Computed values

Crystal, Symmetry, System, Theory, Remark, Calculated band gap [eV], expt.
YSc2N3(100) slab, P2_1/m, t_film = 5.6 Å, HISS, -, 0.9, -
wurtzite-stannite Ag2ZnGeS4(010) slab, -, t_film = 13.9 Å, HSE03, -, 1.9, "bulk Ag2ZnGeS4 (tetragonal, I-42m): band gap = 2.5 eV"
SrLaAgSTe2(010) slab, Cmcm, t_film = 7.2 Å, DFT-HSE06, -, 1.9, -
Zr2Pt2GaBi, I-42d, -, DFT-HSE06, -, 1.3, -
SrCa4S5(100) slab, C2/m, t_film = 5.8 Å, DFT-HSE06, -, 1.6, -
Rb4CaCdSn2, C2/m, -, WC, -, 0.0, -
CdZn2Se3, P21/m, -, optPBE-vdW, -, 1.2, -
Cs4Li4Se3S, Cm, -, DFT-PBEsol, doubtful: it relaxed to a cell whose proportions differ from the given one's by over 8%, 1.9, -
BaAu2SiSe4(001) slab, I222, t_film = 8.2 Å, DFT-PBEsol, -, 1.5, -
LaAgInGa(110) slab, F-43m, t_film = 7.5 Å, DFT-r2SCAN, -, 0.0, -
CaMn4Ge6, I-42m, -, DFT-HSE06, -, 0.0, -
AgIn4, I4/m, "(110) surface, 4.9 Å film", mTASK, -, 0.0, -
In2GaPSb2(100) slab, I-4m2, t_film = 10.9 Å, HISS, -, 1.2, -
A15 Mo(001) slab, -, t_film = 3.1 Å, DFT-HSE06, -, 0.0, "bulk Mo (Im-3m): band gap = 0 eV (a metal, no gap)"
Ag2Sn3Se8(110) slab, C2/m, t_film = 13.0 Å, DFT-HSE06, -, 1.3, -
SrSbS2I, P2_1/m, -, DFT (LDA), -, 1.6, -